Computed values

[DFT-PBEsol] alpha-cristobalite GeO2, under uniaxial strain of -2.4% in the [110] direction, other dimensions fixed: conduction-band effective mass = 0.44 m₀
[DFT-HSE06] Hf2 Rh3 Ru1 Zr2 (space group No. 6), Amm2 site ordering, fraction of unlike pairs = 20%: mean density of states in a window of roughly ±0.4 eV centred on EF = 0.361 states/eV per atom
[DFT-HSE06] Cu1 Pb1 Sb1 Te3 (space group No. 11): calculated band gap Eg = 0.5 eV
[DFT-PBEsol] Al1 Pd2 Pt2 (space group No. 139), under uniaxial strain of +3% in the [100] direction, other dimensions fixed: mean density of states in a window of roughly ±0.2 eV centred on EF = 1.030 states/eV per atom, energy relative to the unstrained structure = 10.75 meV atom⁻¹, longitudinal stress in uniaxial tension (+) or compression (−) = 7.641 GPa
[SevenNet-0 (machine-learned potential)] C1 La5 Se4 (space group No. 79): elastic stiffness constant C44 = 17.84 GPa, VRH Poisson's ratio = 0.309, polycrystalline longitudinal sound velocity = 4.036 km s⁻¹, aggregate shear-wave velocity VS = 2.120 km s⁻¹, Debye temperature (elastic) = 235.4 K
[DFT-PBEsol] TaAs (space group I41md): minimum optical phonon frequency ω_min at the Γ point (imaginary modes negative) = 125.5 cm⁻¹
[EAM (force field)] Co1 Ni4 Pt3 (space group No. 44), (100) biaxial strain, ε = +2%: cell volume per atom = 12 Å3/atom
[DFT-HSE06] Se2 Si1 Ta1 (space group No. 194): calculated band gap Eg = 0.0 eV
[TM] Cd1 O1 Zr3 (space group No. 63): calculated band gap Eg = 0.0 eV
[DFT-PBEsol] YNiGe2 (space group Cmcm), +2% biaxial strain in the (010) plane: mean density of states in a window of roughly ±0.2 eV centred on EF = 0.394 states/eV per atom, energy relative to the unstrained structure = 4.562 meV atom⁻¹, average in-plane stress (tensile positive) = 2.280 GPa
[r2SCAN+rVV10] ordered HgTe0.375Se0.625 (space group No. 8): minimum optical phonon frequency ω_min at the Γ point (imaginary modes negative) = 10.71 cm⁻¹
[HSE06+D3] alpha-CF4 (space group No. 15): cell volume per atom = 13 Å3/atom [experiment: volume = 13.28 Å³/atom (diffraction)]
[optPBE-vdW] Cu3Ti-type Cu3Sn: mean density of states in a window of roughly ±0.2 eV centred on EF = 0.278 states/eV per atom
[DFT-r2SCAN] calcite-type FeBO3 (space group No. 167), uniaxial strain ε = +2% along [0001]: magnetic moment per atom = 0.0 μB/atom
[optPBE-vdW] Fe4 Ni1 Pt5 (space group No. 123), at p = 3 GPa: magnetic moment per atom = 1.4 μB/atom
[DFT-PBEsol] Fe1 Re7 (space group No. 225), lattice fixed to that of Mn7Fe: largest atomic spin magnetic moment = 0.000 μ_B, VRH Poisson's ratio = 0.339, polycrystalline longitudinal sound velocity = 8.231 km s⁻¹, aggregate shear-wave velocity VS = 4.058 km s⁻¹, Debye temperature (elastic) = 623.8 K
[vdW-DF-cx] Al1 Ni4 Si3 Y2 (space group No. 115): mean density of states in a window of roughly ±0.2 eV centred on EF = 0.554 states/eV per atom
[DFT-r2SCAN] wurtz-stannite MgCu2SiSe4, +4.5% biaxial strain parallel to (010), zero out-of-plane strain: energy relative to the unstrained structure = 38.01 meV atom⁻¹, average in-plane stress (tensile positive) = 5.652 GPa
[DFT-r2SCAN] H1 S1 Y1 (space group No. 187): calculated minimum direct band gap = 2.607 eV
[SevenNet-l3i5 (machine-learned potential)] Cr5 Ta1 (space group No. 65): K0 = 197 GPa
[PBEsol+SOC] Co1 Si1 Sm1 (space group No. 129), at p = 3 GPa: mean density of states in a window of roughly ±0.2 eV centred on EF = 3.082 states/eV per atom, largest atomic spin magnetic moment = 5.412 μ_B, largest orbital moment magnitude on any atom = 1.676 μ_B
[rVV10] C20H8Br2Mn2O8S2 (space group No. 2): K0 = 14 GPa
[DFT (LDA)] Al2 Ru1 (space group No. 225), lattice fixed to that of PtAl2: K0 = 108 GPa
[DFT-r2SCAN] Au1 C2 Hg1 Ti4 (space group No. 187): enthalpy of formation = -0.7 eV/atom